Simulation summary

Calculations on PbZn4Te2Se3 (Cm) with PET-MAD-S 1.6 (machine-learned potential) (remark: without LO-TO splitting) yield a maximum zone-center phonon frequency (no LO-TO splitting) of 219 1/cm.
With PET-MAD-S 1.6 (machine-learned potential), we obtain for Ga3Al2P2Sb3 (R3m) (remark: without LO-TO splitting) a maximum zone-center phonon frequency (no LO-TO splitting) of 418 1/cm.
With MACE-MPA-0 (machine-learned potential), we obtain for Ti3In (I4/mmm) ([001] axis strained uniaxially by -1%) (remark: without LO-TO splitting) a maximum zone-center phonon frequency (no LO-TO splitting) of 191 1/cm.
Calculations on WPt3 (Pmmm) with EAM (force field) (remark: without LO-TO splitting) yield a maximum zone-center phonon frequency (no LO-TO splitting) of 156 1/cm.
With r²SCAN+D3(BJ), we obtain for In3GaSe4 (R3m) (+0.8% uniaxial strain along [11-20]) (remark: without LO-TO splitting) a maximum zone-center phonon frequency (no LO-TO splitting) of 261 1/cm.
Calculations on Au2SnIn (Fm-3m) with PBEsol (remark: without LO-TO splitting) yield a maximum zone-center phonon frequency (no LO-TO splitting) of 95 1/cm.
Calculations on MgSeO4 (Cmcm) with PBEsol (remark: without LO-TO splitting) yield a maximum zone-center phonon frequency (no LO-TO splitting) of 933 1/cm.
Calculations on Zr2CoSi2 (C2/m) (-3% uniaxial strain along [100]) with HSE06 (remark: without LO-TO splitting) yield a maximum zone-center phonon frequency (no LO-TO splitting) of 427 1/cm.
Calculations on H4NF-III (under +4.5% shear between [110] and [001]) with PBEsol (remark: without LO-TO splitting) yield a maximum zone-center phonon frequency (no LO-TO splitting) of 3067 1/cm. In experiments on unstrained H4NF (P63mc), the highest zone-centre phonon is 2876 cm⁻¹ (powder, Raman spectroscopy).
With r2SCAN, we obtain for Sr2GeSe4 (Ama2) ((001) plane strained biaxially by -1.5%) (remark: without LO-TO splitting) a maximum zone-center phonon frequency (no LO-TO splitting) of 287 1/cm.
With PBEsol, we obtain for YMoN3 (Ama2) (remark: without LO-TO splitting) a maximum zone-center phonon frequency (no LO-TO splitting) of 915 1/cm.
With PBEsol, we obtain for MoWS6 (P4/n) (remark: doubtful: it relaxed to a cell whose proportions differ from the given one's by over 8%; without LO-TO splitting) a maximum zone-center phonon frequency (no LO-TO splitting) of 547 1/cm.